NbWCN [No. 119] by PBEsol → calculated VBM–CBM gap 0.00 eV
MnP-type NiGe, +1.5% biaxial strain in the (001) plane, other dimensions held by PBE → calculated VBM–CBM gap 0.00 eV
WS2 [No. 194], -2.4% biaxial strain in the (0001) plane by r2SCAN+D3(BJ)-ATM → calculated VBM–CBM gap 1.27 eV; vs experimental value: unstrained WS2 (P63/mmc): band gap = 1.32 eV (indirect, bulk)
γ-TiH [No. 131], +1.5% biaxial strain in the (001) plane by PBE → calculated VBM–CBM gap 0.00 eV
K2CuFeCl6 [P4/mmm] by PBEsol → calculated VBM–CBM gap 0.00 eV
Cd3GeS4 [R3m] by PBEsol → calculated VBM–CBM gap 0.00 eV
SiGeO4 [No. 109] by HSE06@PBE → calculated VBM–CBM gap 5.01 eV
Sn2CoMn [No. 225] by WC (remark: not the ground state) → calculated VBM–CBM gap 0.00 eV
MgPbSSe [No. 25] by HSE06 → calculated VBM–CBM gap 1.25 eV
Bi2TeI [No. 166], -3.6% biaxial strain in the (0001) plane, other dimensions held by LDA (VWN) → calculated VBM–CBM gap 0.00 eV
YLuSbBi [R3m] by r²SCAN → calculated VBM–CBM gap 0.00 eV
PbAl2 [No. 139] by rev-vdW-DF2 (remark: doubtful: it relaxed to a cell whose proportions differ from the given one's by over 8%) → calculated VBM–CBM gap 0.00 eV
cubic CdTe by GW (G₀W₀@LDA) → calculated VBM–CBM gap 1.15 eV; vs experimental value: band gap = 1.56 eV (zincblende, 300 K)
In4TeSe2S [No. 156] by PBE+D3(BJ) → calculated VBM–CBM gap 0.27 eV
Ca3SrF8 [No. 221], +2% uniaxial strain along [111] by HSE06@PBE → calculated VBM–CBM gap 9.27 eV
MoWSn2S8 [No. 25], -4.5% biaxial strain in the (100) plane, other dimensions held by rVV10 → calculated VBM–CBM gap 0.00 eV
Sn2AsBr [Pmn21], +2% biaxial strain in the (010) plane by HSE06 → calculated VBM–CBM gap 0.84 eV
AlFeBi2O6 [No. 123], at 6 GPa by r²SCAN → calculated VBM–CBM gap 0.00 eV
Co2SiGe [No. 26], -1.6% uniaxial strain along [100] by LAK → calculated VBM–CBM gap 0.00 eV
Sn3Ge2SiN8 [No. 6], +1.5% uniaxial strain along [100] by revTPSS → calculated VBM–CBM gap 0.85 eV
PbSnS2 [No. 129], on the lattice of SnPbSe2 by PBEsol → calculated VBM–CBM gap 0.52 eV; vs experimental value: unstrained PbSnS2 (Pnma): optical gap = 1.05 eV
ScSb3Se2Te4, 2D sheet, +2.4% uniaxial strain in its plane, at right angles to a shortest lattice vector by HSE06 → calculated VBM–CBM gap 1.19 eV
Al2YLaO6 [No. 155], +5.4% shear strain between [1-100] and [0001] by HSE06@PBE → calculated VBM–CBM gap 5.76 eV
PdK2Br4 [No. 123] by HSE06@PBE → calculated VBM–CBM gap 2.58 eV; vs experimental value: optical gap = 1.82 eV (single crystal, 8 K, optical absorption)